Simulation summary

DFT-r2SCAN gives the (11-22) surface of hexagonal manganese germanide Mn5Ge3 [P63/mcm] a work function of 4.3 eV. the study of adsorption in HSE06 (starting from r²SCAN's structures) predicts that the (101) surface of Pd3P [Pnma] has an adsorption energy of OH by HSE06 of 0.30 eV, an adsorption energy of O by HSE06 of 0.79 eV and an adsorption energy of O less that of OH by HSE06 of 0.49 eV. DFT-r2SCAN gives tetragonal Ni47Ge16Si [I4/mmm] a density of 9.27 g/cm³, an energy above competing phases of 16 meV/atom, a cohesive energy of 4.71 eV/atom and a states at Fermi level of 0.30 per eV per atom. r²SCAN+rVV10 predicts that tetragonal Ag2SrSiSe4 [I-42m] has a mean surface energy of the equilibrium shape of 0.45 J/m², a share of the equilibrium shape on its main form of face of 51 %, a flatness of the equilibrium shape of 1, an elongation of the equilibrium shape of 1.2, a sphericity of the equilibrium shape of 0.90 and a formation energy of a 5 nm particle of -0.766 eV per atom. the study of doping limits (r²SCAN+rVV10, against HSE06's band edges) gives rhombohedral Bi2Se2S [R-3m] a n-type doping limit below the conduction-band bottom of -0.37 eV and a p-type doping limit above the valence-band top of -0.10 eV. DFT-HSE06 gives orthorhombic bismuth niobate a computed band gap of 4.4 eV. Experimentally, BiNbO4 (Pnna) has an optical gap of 3.08 eV (at an unstated temperature, by diffuse reflectance, on a polycrystal). DFT-r2SCAN predicts that a neutral O vacancy in Ca3Al2O6 [I4/mmm] has a change of the net moment by a vacancy of 0.00 μB. DFT-r2SCAN gives tetragonal intermetallic La8Hf15Ir16Au [P-4m2] a density of 13.16 g/cm³, an energy above competing phases of 47 meV/atom, a cohesive energy of 6.99 eV/atom and a states at Fermi level of 0.86 per eV per atom. the study of adsorption in HSE06 (starting from r²SCAN's structures) gives the (0001) surface of hexagonal Hf3SiC2 [P63/mmc] an adsorption energy of CO by HSE06 of -3.017 eV. G0W0 with spin-orbit coupling predicts that monoclinic PbGe3Se4 [Pm] has a computed band gap of 1.0 eV. DFT-r2SCAN gives tetragonal strontium titanium platinum phosphide Sr2TiPt7P3 [I-4m2] a density of 12.26 g/cm³, an energy above competing phases of -2 meV/atom, a cohesive energy of 5.49 eV/atom and a states at Fermi level of 0.42 per eV per atom. DFT-r2SCAN predicts that β-lanthanum scandium borate [R32] has a formation energy of -3.3 eV/atom.